Compound  Symmetry  System  Method  Remark  Result  experiment
VMoN2  P3m1  -1.5% biaxial strain in the (0001) plane, other dimensions held  DFT-PBEsol  -  density of electronic states g(E) within roughly 0.2 eV on either side of the Fermi level 0.382 states/eV per atom; energy relative to the unstrained structure 11.42 meV per atom; average in-plane stress (σxx + σyy)/2 (tensile > 0) -13.51 GPa  -
rhombohedral Ta₅NbN₆  R3  at 6 GPa  DFT-PBEsol  -  density of electronic states g(E) within roughly 0.4 eV on either side of the Fermi level 0.248 states/eV per atom  -
hexagonal NdPtSn  P6̄2m  -  DFT-PBE  -  ρ_calc 10.90 g/cm³; mean nearest-neighbour (NN) spacing 2.938 Å; a 7.629 Å; c-axis lattice parameter 4.153 Å; average distance from the Nd site to its 11 nearest neighbors 3.263 Å  a = 7.535, c = 4.106 Å (Guinier X-ray powder diffraction)
γ-Si₃N₄  Fd3̄m  -  DFT-PBEsol  -  ΔHf -1.19 eV per atom  formation enthalpy = -1.149 eV/atom (powder, oxide melt drop solution calorimetry)
orthorhombic GeTeO₄  Cmmm  -  MS2  -  conduction-band effective mass 0.84 mₑ  -
CuAu-ordered GaP₀.₅As₀.₅  -  -0.5% uniaxial strain along [001]  DFT-PBEsol  doubtful  mean electronic dielectric constant ε∞ 12.19  -
cubic LaIn₃  Pm3̄m  -  DFT (r2SCAN)  doubtful  density of electronic states g(E) within roughly 0.2 eV on either side of the Fermi level 0.548 states/eV per atom; ⟨vF⟩ 4.800 10⁵ m/s  -
Ga3N2P  P3m1  -  PBE+SOC  -  density of electronic states g(E) within roughly 0.4 eV on either side of the Fermi level 0.050 states/eV per atom  -
double perovskite Cs₂AgInF₆  Fm3̄m  -  GLLB-SC  -  calculated lowest direct bandgap 5.110 eV  -
WO3  Cmcm  +1.6% biaxial strain in the (010) plane  DFT-PBE  -  energy relative to the unstrained structure 6.966 meV per atom; average in-plane stress (σxx + σyy)/2 (tensile > 0) 5.046 GPa  -
monoclinic ordered WSe₀.₂₅S₁.₇₅  Cm  -  DFT-PBE  -  hole effective mass (harmonic mean over directions) 0.646 mₑ  -
ferruccite (NaBF4)  Cmcm  +3.6% shear strain between [010] and [001]  DFT (r2SCAN)  without LO-TO splitting  highest optical phonon frequency at Γ 1106 1/cm  -
monoclinic AlB₅N₃Sb₃  C2  -  r²SCAN+rVV10  -  calculated lowest direct bandgap 1.114 eV  -
rhombohedral TiNb₄C₂N₃  R3̄m  at 5 GPa  PW91  -  calculated energy band gap 0.00 eV  -
monoclinic ZrCl₄  P2/c  -2.4% uniaxial strain along [100]  DFT (LDA)  -  atomic volume 24.6 Å³/atom  unstrained ZrCl4 (P2/c): volume = 27.82 Å³/atom (diffraction)
monoclinic Hf₂VTiSi₄  Pm  -  DFT-PBEsol  -  density of electronic states g(E) within roughly 0.2 eV on either side of the Fermi level 0.486 states/eV per atom  -
Cd2SnO4  Fd-3m  -  r²SCAN+rVV10  -  calculated energy band gap 0.60 eV  -
rhombohedral BaGeF₆  R3̄m  +0.8% biaxial strain in the (0001) plane  hybrid DFT (HSE06)  -  calculated lowest direct bandgap 7.915 eV  -
monoclinic ordered Zr₀.₂₅Ti₀.₇₅Si  Pm  -3.6% uniaxial strain along [100], other dimensions held  PET-OMAD-S (machine-learned potential)  -  energy relative to the unstrained structure 20.11 meV per atom; uniaxial normal stress (compression negative) -12.18 GPa  -
monoclinic CoNi₂Cu  P2/m  -3.6% biaxial strain in the (010) plane  LAK  -  calculated energy band gap 0.00 eV  -
rhombohedral ordered LiTa₀.₅Nb₀.₅Se₃  R3  -  DFT-PBE  -  ρ_calc 5.673 g/cm³; mean nearest-neighbour (NN) spacing 2.516 Å; a 6.631 Å; c-axis lattice parameter 17.56 Å; average distance from the Se site to its 4 nearest neighbors 2.648 Å  -
ZrGeO4  I-4m2  at 8 GPa  DFT-PBEsol  without LO-TO splitting  highest optical phonon frequency at Γ 765 1/cm  ZrGeO4 (I41/a) at ambient pressure: highest zone-centre phonon = 802 cm⁻¹ (powder, Raman spectroscopy)
rhombohedral ordered Zn₀.₅Hg₀.₅S₀.₅Se₀.₅  R3m  +0.5% biaxial strain in the (0001) plane  PET-OMAD-S+D3(BJ) (machine-learned potential)  -  atomic volume 23.2 Å³/atom  -
tetragonal Ba₃TaTi₂O₉  P4/mmm  -  LAK  doubtful  density of electronic states g(E) within roughly 0.4 eV on either side of the Fermi level 0.203 states/eV per atom  -